Simulation summary

With LDA, we obtain for In4SeS3 [Cm] a theoretical direct gap Eg,dir of 0.499 eV. Calculations on ScInN2 [Pmmn] (-3% uniaxial strain along [001], other dimensions held) with DD-r2SCANH yield a theoretical direct gap Eg,dir of 3.462 eV. With HSE06, we obtain for Au2MgCa [P4/mmm, no. 123] a c13 of 49.21 GPa, a c33 of 107.4 GPa, a c44 of 29.47 GPa, a Hill-averaged Poisson ratio of 0.324, a longitudinal wave velocity of the polycrystalline aggregate of 3.267 km/s and a polycrystalline transverse sound velocity of 1.668 km/s. Calculations on tantalum disilicide (TaSi2) [P4/nmm, no. 129] with HISS yield a mean density of states in a window of roughly ±0.2 eV centred on EF of 0.249 states/eV per atom. With HSE06+BSE, we obtain for BSiPN4 [R3, no. 146] ((10-10) biaxial strain, ε∥ = +4.5%, ε⊥ = 0) an EB of the lowest-lying direct exciton of 0.768 eV, a first bright exciton energy EX of 4.879 eV and a refractive index at 589 nm including excitonic effects of 2.063. Calculations on Mg2KRbAs2 [P4mm, no. 99] (in the RbKMg2P2 lattice) with DD-RSH-CAM yield a theoretical electronic band gap of 2.3 eV. With HSE06, we obtain for CrLi2O2 [P-3m1, no. 164] (remark: not the ground state) a theoretical electronic band gap of 0.0 eV. With r2SCAN+D3(BJ), we obtain for AgCu2Sr3As3 [R32, no. 155] a cell volume per atom of 23 Å3/atom. With MACE-MPA-0 (machine-learned potential), we obtain for Ir2BaO6 [P-31m, no. 162] a c44 of 24.25 GPa, a Hill-averaged Poisson ratio of 0.362, a longitudinal wave velocity of the polycrystalline aggregate of 4.096 km/s, a polycrystalline transverse sound velocity of 1.904 km/s and a θD from elastic constants of 253.8 K. With PBEsol, we obtain for rock-salt aluminum nitride (-3% biaxial strain parallel to (110)) a cell volume per atom of 8 Å3/atom. When unstrained AlN (P63mc) is measured, the volume is 10.43 Å³/atom (diffraction). Calculations on ZrLa2MgO6 [R-3, no. 148] (in the MgLa2TiO6 lattice) with HSE06 (remark: without LO-TO splitting) yield a maximum zone-center phonon frequency (no LO-TO splitting) of 794 cm-1. With r²SCAN, we obtain for In3Se [R-3m, no. 166] an E_form of -0.3 eV/atom. Calculations on ordered CdS0.75Se0.25 [I4/mmm, no. 139] ([100] axis strained uniaxially by -2%) with MS2 yield a theoretical electronic band gap of 0.2 eV. With r²SCAN, we obtain for MgBa4S5 [R-3m, no. 166] a reciprocal of the direction-averaged inverse hole effective mass of 0.862 m_e. With rVV10, we obtain for h-BN [P63/mmc] (+2.4% shear strain between [11-20] and [0001]) a lowest zone-center optical phonon frequency (negative if imaginary) of 46.10 cm-1. With r2SCAN+D3(BJ), we obtain for LaCa2O2 [R-3m, no. 166] (remark: without LO-TO splitting) a maximum zone-center phonon frequency (no LO-TO splitting) of 344 cm-1.